First-principles data

r2SCAN meta-GGA run on monoclinic AuSbS₂ (space group C2/m) (remark: doubtful) finished: mean Fermi velocity ⟨vF⟩ = 8.052 10⁵ m/s
DFT (PBE) run on cubic rubidium hafnium selenide (Rb₄HfSe₄) (space group P4̄3m) (remark: doubtful) finished: hole effective mass (harmonic mean over directions) = 5.068 m₀
GW (G0W0@LDA) run on zinc-blende GaAs (space group F-43m), on the lattice of AlAs finished: calculated energy band gap = 0.91 eV [measured: unstrained GaAs (sphalerite, F-43m): band gap = 1.43 eV (at Γ)]
DFT-LDA run on trigonal intermetallic CoPt₂Ni (space group P3m1), -3% (0001) biaxial strain finished: DOS near EF (about ±0.2 eV) = 1.188 states/eV per atom, mean Fermi velocity ⟨vF⟩ = 3.320 10⁵ m/s, spin polarisation of the electronic states near the Fermi level = -65.66 %, maximum site-projected spin moment = 1.864 μ_B
DFT (PBEsol) run on monoclinic manganese cobalt boride (MnCoB₂) (space group P2₁/m) finished: net magnetization = 0.46 μB per atom [measured: Co0.5Mn0.5B (alloy, Pnma): saturation moment per atom = 0.4245 μB (VSM)]
r2SCAN meta-GGA run on monoclinic indium aluminum oxide (InAlO₃) (space group Cm) (remark: doubtful) finished: hole effective mass (harmonic mean over directions) = 2.729 m₀
PET-OMat-S (machine-learned potential) run on trigonal ordered CdSe₀.₅Te₀.₅ (space group P3m1) finished: formation energy per atom = -0.53 eV per atom
PET-OMat-S (machine-learned potential) run on V2Al (space group P42/mnm) finished: formation energy per atom = -0.16 eV per atom
HSE06@PBE run on orthorhombic Zn₃S₂Se (space group C222), -2.4% [010] uniaxial strain finished: calculated direct band gap = 2.040 eV
DFT (PBE) run on orthorhombic VNBr (space group Cmmm), at the lattice parameters of NbNBr finished: calculated energy band gap = 0.00 eV
LDA (VWN) run on tetragonal intermetallic Hf₂PtCu (space group P4/mmm) (remark: doubtful) finished: DOS near EF (about ±0.2 eV) = 0.767 states/eV per atom
DFT (PBE) run on half-Heusler TiPtGe (space group F4̄3m) finished: calculated direct band gap = 1.710 eV